Formula	Space group	Case	Method	Remark	Result	measured
TaNbN2	P-6m2	(11-20) surface, 4.5 Å film	PBE	-	γ_surf 2.40 J m-2	-
V2MoRu	Fm-3m	neutral Mo vacancy, 32-atom cell, from the pure elements	PET-MAD-S 1.6 (machine-learned potential)	-	E_form 2.04 eV	-
W3Ge2Si4	Fmm2	(100) surface, 9.2 Å film	PET-OMat-S (machine-learned potential)	-	γ_surf 1.81 J m-2	-
Cd4PbS5	C2/m, #12	neutral sulfur-site vacancy (next to 6 Cd), 30 atoms per supercell	PBEsol	-	average outward breathing displacement of the defect's nearest neighbours -0.270 Å; maximum host-atom displacement Δr_max 0.498 Å	-
Sn2PtS4Se2	C2/m	-	optB88-vdW	-	calculated smallest valence-to-conduction band gap at the same k-point 0.829 eV	-
C15 NbCo2	Fd-3m	Ti substituting for Nb, 1 in 8	PBE	-	density of states within about 0.4 eV of the Fermi energy 1.569 states/eV per atom; spin polarisation near the Fermi level -8.31 %; net spin magnetisation per cell 4.62 μ_B; largest local spin magnetic moment μ_spin 0.335 μ_B	-
YLa3O6	Pm, #6	neutral lanthanum-site vacancy (site 3 of 3), 30 atoms per supercell	PBE	-	net spin magnetisation per cell 3 μ_B; largest local spin magnetic moment μ_spin 0.559 μ_B	-
TiAg	P4/nmm	-	SevenNet-l3i5 (machine-learned potential)	-	volume 17.6 Å^3/atom	TiAg (P4/mmm): volume = 17.17 Å³/atom (diffraction)
Li15Si4	I-43d, #220	neutral lithium-site vacancy (13-fold site), 38-atom host supercell, Li-rich regime	rSCAN	doubtful: it includes the strain energy of another functional's geometry	E_form 1.32 eV	-
magnesium diselenite	Pbcn, #60	neutral magnesium-site vacancy, 32-atom supercell, referenced to the pure elements	PBE	doubtful: it includes the strain energy of another functional's geometry	E_form 8.87 eV	-
elemental silicon	C2/m, #12	(110)-oriented surface, H-terminated 6.5 Å slab	LDA	doubtful: it includes the strain energy of another functional's geometry	E_surf with the bulk solid and H2 molecules as reference states -0.107 J m-2	-
Ag4ScMg3	Im-3m, #229	-	PET-MAD-S 1.6 (machine-learned potential)	-	isotropic aggregate VS 2.207 km/s; Debye temperature from elastic constants 277.2 K	-
elemental phosphorus	-	substitutional antimony atom in a sheet, biaxial strain ε∥ = +0.8%, Sb doping level 3.12%	PBE+D3	doubtful	electron affinity χ 4.03 eV	-
In2BiF	P4/nmm	-	LDA	-	density of states within about 0.4 eV of the Fermi energy 0.283 states/eV per atom	-
sodium tetrathiophosphate	-	(001) film, approximately 14 Å thick, indexed in the unit cell of the ordered structure	HSE06@PBE	-	calculated energy gap 3.56 eV	-
InYN2	I41/amd, #141	-	HSE06	-	calculated energy gap 2.29 eV	-
InGa2Al3P3As3	Cm	-	PBEsol	-	mh* (harmonic average over directions) 0.215 mₑ; Hill-averaged shear modulus GH 41.57 GPa; Young's modulus E in the Hill approximation 105.2 GPa; ω_max(Γ) of the simulation cell 417.1 1/cm; energy of mixing ΔE_mix (reference states: GaAlPAs and InAlPAs, both in space group R3m) -3.059 meV per atom; Poisson's ratio νH in the Hill approximation 0.266	-
GaAl5As6	Pmm2	Se substituting for As (site 3 of 4), 1 in 24	r2SCAN	-	calculated width of the largest electronic gap close to EF 1.763 eV; calculated ε(lowest unoccupied) − ε(highest occupied) 0.000 eV	-
VNb2HfC4	R3m, #160	(11-20)-oriented surface, 6.3 Å thick layer	PBEsol	-	work function φ 3.99 eV	-
MgCd2ZnO4	Pmmm	-	r2SCAN	-	heat of formation -1.62 eV atom⁻¹	-
EuRu4P12	Im-3	Os substituting for Ru, 1 in 8	r2SCAN	doubtful: it includes the strain energy of another functional's geometry	ΔE_sub 0.28 eV	-
defect chalcopyrite zinc gallium sulfide	-	chlorine at the sulfur position, site fraction 1/20	PBEsol	-	net spin magnetisation per cell 0.926 μ_B; largest local spin magnetic moment μ_spin 0.183 μ_B	-
ZnMgK2F6	Fm-3m, #225	-	r²SCAN+D3(BJ)	doubtful	mh* (harmonic average over directions) 4.706 mₑ	-
BaSrZn2O2S2	Amm2	-	optB88-vdW	-	electron band mass 0.24 mₑ	-
V2ScCs3O8	P-3m1, #164	neutral oxygen-site vacancy (2-fold site), 28 atoms per supercell	PBE	-	calculated width of the largest electronic gap close to EF 2.589 eV; calculated ε(lowest unoccupied) − ε(highest occupied) 0.323 eV	-
Cs2SBr3I3	R3m	-	PBEsol	-	mh* (harmonic average over directions) 0.913 mₑ	-
InSb3Se2Te4	Cm	-	PBE	-	volume 32.6 Å^3/atom	-
α-cristobalite silicon dioxide	-	(001)-oriented surface, 8.9 Å thick layer	HSE06@PBE	-	calculated smallest valence-to-conduction band gap at the same k-point 5.508 eV	bulk SiO2 (P42/mnm): optical gap = 8.75 eV (single crystal, 290 K, optical absorption threshold)
WMo2C3	P-6m2	Nb substituting for Mo, 1 in 8	r2SCAN	-	ΔE_sub -0.16 eV	-
Ni2La2I	P-6m2, #187	(11-20)-oriented surface, 8.1 Å thick layer	r2SCAN	doubtful: it includes the strain energy of another functional's geometry	γ_surf 0.95 J m-2	-
Al2TeS	-	sheet	LAK	doubtful	VBM depth below vacuum 5.11 eV	-
gallium monosulfide	R-3m, #166	-	vdW-DF-C09	-	volume 21.6 Å^3/atom	GaS (P63/mmc): volume = 21.57 Å³/atom (diffraction)